Computed values

According to r²SCAN, zirconium(IV) silicate (ZrSiO4) (F222, no. 22) (remark: doubtful: it includes the strain energy of another functional's geometry) has a formation enthalpy of -3.2 eV per atom. When ZrSiO4 (phase not stated) is measured, the formation enthalpy is -2033.4 kJ/mol, or -3.5125 eV/atom (298 K).
According to r²SCAN, dilithium carbonate (Li2CO3) (C2/m, no. 12) (remark: doubtful: it includes the strain energy of another functional's geometry) has a formation enthalpy of -2.0 eV per atom. In the lab, Li2CO3 (C2/c) shows a formation enthalpy of -1215.9 kJ/mol (298 K).
According to MACE-MPA-0 (machine-learned potential), Ta5Nb3C8 (R-3m, no. 166) has a formation enthalpy of -0.6 eV per atom.
According to PBE, Cs2Ge2Cl3Br3 (P-4m2, no. 115) has a formation enthalpy of -1.3 eV per atom.
According to PBE, rhombohedral barium metatitanate (R3m, no. 160) has a formation enthalpy of -3.1 eV per atom. As measured, BaTiO3 (P4mm) has a formation enthalpy of -3.441 eV/atom (298 K, Barin's thermochemical tables).
At the SevenNet-0+D3(BJ) (machine-learned potential) level, MgCdZn2O4 (P3m1, no. 156) shows a formation enthalpy of -1.7 eV per atom.
According to RPBE, Zn4SSe2Te (C2/m, no. 12) (remark: doubtful: it includes the strain energy of another functional's geometry) has a formation enthalpy of -0.4 eV per atom.
According to r²SCAN, LiCuIn2Te4 (I-4, no. 82) has a formation enthalpy of -0.6 eV per atom.
At the PBE level, GeSb7 (R3m, no. 160) shows a formation enthalpy of 0.0 eV per atom.
According to PBEsol, GeSiO3 (Pm-3m, no. 221) has a formation enthalpy of -1.8 eV per atom.
At the PET-MAD-S 1.6 (machine-learned potential) level, PbSiC2 (P3m1, no. 156) shows a formation enthalpy of 0.8 eV per atom.
At the LDA level, orthorhombic-I hafnium(IV) oxide (Pbca, no. 61) (remark: doubtful: it includes the strain energy of another functional's geometry) shows a formation enthalpy of -4.0 eV per atom. Experimentally, HfO2 (phase not stated) has a formation enthalpy of -1113.7 kJ/mol.
At the BLYP level, HfRuC (P-62m, no. 189) (remark: doubtful: it includes the strain energy of another functional's geometry) shows a formation enthalpy of -0.3 eV per atom.
According to revPBE, palladium(II) selenate (PdSeO4) (C2/c, no. 15) has a formation enthalpy of -0.2 eV per atom.
At the PBEsol level, lanthanum aluminum germanide (LaAlGe) (I4_1md, no. 109) (remark: doubtful: it includes the strain energy of another functional's geometry) shows a formation enthalpy of -0.7 eV per atom.
At the PBEsol level, indium orthovanadate (InVO4) (P-42_1m, no. 113) shows a formation enthalpy of -1.9 eV per atom.